Calculated properties

- Be3ZnSe4 (P-43m): HSE06 calculated band gap 3.6 eV
- Sr2CaSe3 (P-3m1), keeping the Sr2CaS3 lattice: HLE17 calculated band gap 2.8 eV
- Ag2LaAs2 (P-3m1): HSE12 calculated band gap 0.0 eV
- K3F2Br (Immm), under uniaxial strain of +4.5% in the [100] direction: HSE06 calculated band gap 5.8 eV
- ZnZrF6 (zinc hexafluorozirconate) (R-3), under uniaxial strain of -0.8% in the [0001] direction: ωB97X calculated band gap 13.6 eV
- ordered Sr2PBr0.5I0.5 (R-3m): r2SCAN calculated band gap 1.9 eV
- Ca2Bi2AlBO8 (Cm): r2SCAN calculated band gap 3.3 eV
- AuCuZn4 (C2/m): LDA calculated band gap 0.0 eV
- TlBi (P4/mmm): r²SCAN-L calculated band gap 0.0 eV
- ordered Mg0.5Cd0.5B2 (Pmmm): vdW-DF-cx calculated band gap 0.0 eV
- SnTiGe2Te2 (P4mm), under uniaxial strain of +1.2% in the [001] direction: HSE06 calculated band gap 0.0 eV
- NaTaOCl4 (C2), -0.8% biaxial strain in the (100) plane: MS-PBEl calculated band gap 3.0 eV
- Pb3Hg2ZnS6 (P3m1): HISS+SOC calculated band gap 1.4 eV
- KAgAu2Se2 (C2/m): HSE06 calculated band gap 1.9 eV
- Cd2Zn4SeS5 (P1), +3% strain along [001], no Poisson relaxation: r²SCAN+SOC calculated band gap 1.8 eV
- LaAuInGa2 (C2): r2SCAN calculated band gap 0.0 eV
- ZnN6 (C2), +3% uniaxial strain along [100], other dimensions held: DD-RSH-CAM calculated band gap 7.1 eV
- Hf2AlSi2 (Immm), -0.8% equibiaxial strain in (010): HSE06 calculated band gap 0.0 eV
- AuSb2 (gold diantimonide) (Pnnm), keeping the PdSb2 lattice: LDA (VWN) calculated band gap 0.0 eV; vs measured: unstrained AuSb2 (Pa-3): band gap 0 eV (a metal, no gap)
- chalcopyrite zinc germanium arsenide (I-42d), under uniaxial strain of -2% in the [100] direction: GW (G₀W₀@HSE06) calculated band gap 1.3 eV; vs measured: unstrained ZnGeAs2 (I-42d): band gap 1.15 eV
- CsNaHgSe2 (I-4m2): HSE06 calculated band gap 1.4 eV
- CaPdNiP2 (I-4m2): HSE06 calculated band gap 0.0 eV
- Ba2RuAlO6 (Fm-3m): HSE06 (remark: not the ground state) calculated band gap 1.9 eV
- Mg3Ir2RhGa3 (P-62m): HSE06 calculated band gap 0.0 eV
- HgCd5S3Se3 (P3m1): SCAN+rVV10 calculated band gap 0.6 eV
- YAsV2O8 (I-4m2): r²SCAN+D3(BJ)-ATM calculated band gap 2.9 eV
- GeSSe (P-3m1), keeping the HfSSe lattice: HSE06 calculated band gap 0.9 eV
- Ba2SrRuO6 (I4/m), -0.5% equibiaxial strain in (001): r2SCAN (remark: not the ground state) calculated band gap 0.0 eV
- Ga3NSb2 (F222): r2SCAN calculated band gap 0.0 eV
- ScAgCuZn (F-43m): r2SCAN calculated band gap 0.0 eV
- NaGaI4 (I-4): LDA calculated band gap 2.8 eV
- ordered GaAs0.5Sb0.5 (P3m1), keeping the Al2AsSb lattice: HSE06 calculated band gap 0.0 eV; vs measured: unstrained GaAs0.5Sb0.5 (alloy, F-43m): band gap 0.81 eV